Simulation summary

Al2MgO4 spinel (space group Fd-3m), under biaxial strain of -2.4% in the (111) plane by r2SCAN meta-GGA → volume per atom 9 A^3/atom; vs measured: unstrained Al2MgO4 (Fd-3m): volume = 9.87 Å³/atom (diffraction)
In2MgSe4 (space group I-42m) by WC → volume per atom 28 A^3/atom
Cd4CsP2As (space group P4/mmm) by DFT-LDA → volume per atom 25 A^3/atom
HfSn3O8 (space group Pm) by MS0 → volume per atom 14 A^3/atom
YAgSeS (space group P3m1) by MS-B86bl → volume per atom 25 A^3/atom
RbNaPH (space group P3m1) by DFT (PBEsol) → volume per atom 24 A^3/atom
wurtzite ZnSe, under an applied pressure of 2 GPa by DFT-LDA → volume per atom 21 A^3/atom; vs measured: ZnSe (P63mc) at ambient pressure: volume = 22.39 Å³/atom (diffraction)
InAl2N3 (space group P3m1) by r2SCAN meta-GGA → volume per atom 12 A^3/atom
Rh2Mg (space group Fd-3m) by HSEsol → volume per atom 15 A^3/atom
Ca3Ag2Ge (space group P4/mmm) by HSE06 hybrid DFT → volume per atom 25 A^3/atom
Sn3Ge2S10 (space group P-3m1), -2.4% biaxial strain in the (0001) plane by DFT-LDA → volume per atom 20 A^3/atom
HfZnN2 (space group P3m1), uniaxially strained by +3% along [0001] by r2SCAN meta-GGA → volume per atom 12 A^3/atom
LiMgVO4 (space group Cmcm) by DFT (PBEsol) → volume per atom 11 A^3/atom; vs measured: volume = 10.80 Å³/atom (293 K, diffraction)
ordered Mo0.25W0.75 (space group Immm), under biaxial strain of +2% in the (010) plane by PET-OMat-S (machine-learned potential) → volume per atom 16 A^3/atom
Y3AsTe2 (space group P-3m1), under biaxial strain of +0.75% in the (0001) plane by DFT (PBEsol) → volume per atom 27 A^3/atom
double perovskite TaLa2NaO6, under biaxial strain of -1.6% in the (010) plane by DFT (PBEsol) → volume per atom 13 A^3/atom
Al2SiS (space group I-42d) by DFT (PBEsol) → volume per atom 22 A^3/atom
TaGaBa2O6 (space group Fm-3m) by DFT (PBEsol) → volume per atom 13 A^3/atom
LuBa2PO6 (space group Fm-3m), under biaxial strain of +0.8% in the (001) plane by optPBE-vdW → volume per atom 13 A^3/atom
TaAlPb2O6 (space group Fm-3m), under biaxial strain of -2% in the (001) plane by HSE06 hybrid DFT → volume per atom 12 A^3/atom
TlCu4Ca (space group F-43m) by HSE06 hybrid DFT → volume per atom 16 A^3/atom
CdHf2C (space group R3m) by HSE06 hybrid DFT → volume per atom 18 A^3/atom
ordered Hg0.75Zn0.25Se0.25Te0.75 (space group Pm) by r2SCAN meta-GGA → volume per atom 32 A^3/atom
IrBa3O6 (space group C2/m) by MACE-MPA-0 (machine-learned potential) (remark: not the ground state) → volume per atom 18 A^3/atom